Simulation summary

YAlO3 [R-3c, no. 167]
functional: r2SCAN meta-GGA
hole effective mass m_h* harmonically averaged over directions: 0.964 m_e

B3N2P [Imm2, no. 44], uniaxial strain ε = +0.8% along [100]
functional: DFT-LDA
V/N: 8 Å3/atom

ordered PtS0.5Se1.5 [P-3m1, no. 164], P-3m1-ordered, unlike-pair fraction 12%
functional: PBE+D3(BJ)
E_form: -0.4 eV/atom

Hf2TiSe6, ultrathin sheet, uniaxial ε = +2% along the shortest lattice translation
functional: r2SCAN meta-GGA
computed minimum direct band gap: 0.416 eV

ordered Sn0.5Ge0.5Hf0.5Zr0.5O3 [R3m, no. 160]
functional: MACE-MPA-0 (machine-learned potential)
compression modulus: 113 GPa

PtBi [Pm-3m, no. 221]
functional: DFT-LDA
remark: doubtful
mean Fermi velocity ⟨v_F⟩: 9.763 10⁵ m/s

ordered ZrRuAs0.5P0.5 [P-6, no. 174]
functional: DFT-LDA
V/N: 15 Å3/atom

NbCo2 [Fd-3m, no. 227]
functional: r2SCAN meta-GGA
computed bandgap: 0.0 eV
measured: band gap = 0 eV (MgCu2 type, a metal, no gap)

LiCr3O8 [Pnnm], spins alternating (001) planes
functional: GGA-PBEsol
computed bandgap: 0.6 eV

ordered Ti0.5Zr0.5GeO4 [I-4m2, no. 119], constrained to the HfZrGe2O8 lattice
functional: GGA-PBEsol
hole effective mass m_h* harmonically averaged over directions: 2.355 m_e

chalcopyrite CuInSe2 [I-42d]
functional: GGA-PBE
remark: without LO-TO splitting
highest phonon wavenumber at q = 0 (without LO–TO splitting): 197 cm-1
measured: highest zone-centre phonon = 212 cm⁻¹ (unpolarised far-infrared reflectivity)

MgTe3 [P-421m], -3% biaxial strain in the (001) plane
functional: GGA-PBEsol
strain along the (001) plane normal: 3.499 %

ZrSi3O8 [P3, no. 143]
functional: HSE06 hybrid DFT
computed minimum direct band gap: 6.755 eV

ordered Ba0.8Ca0.2SnO3 [P4/mmm, no. 123]
functional: GGA-PBE
remark: doubtful
hole effective mass m_h* harmonically averaged over directions: 1.221 m_e

orthorhombic BaTiO3, P = 4 GPa
functional: revPBE
enthalpy relative to the Pm-3m phase: -9.21 meV atom⁻¹

SiO2 [I-4m2]
functional: rigid-ion Morse (force field)
V/N: 22 Å3/atom
measured: SiO2 (P3121): volume = 12.56 Å³/atom (diffraction)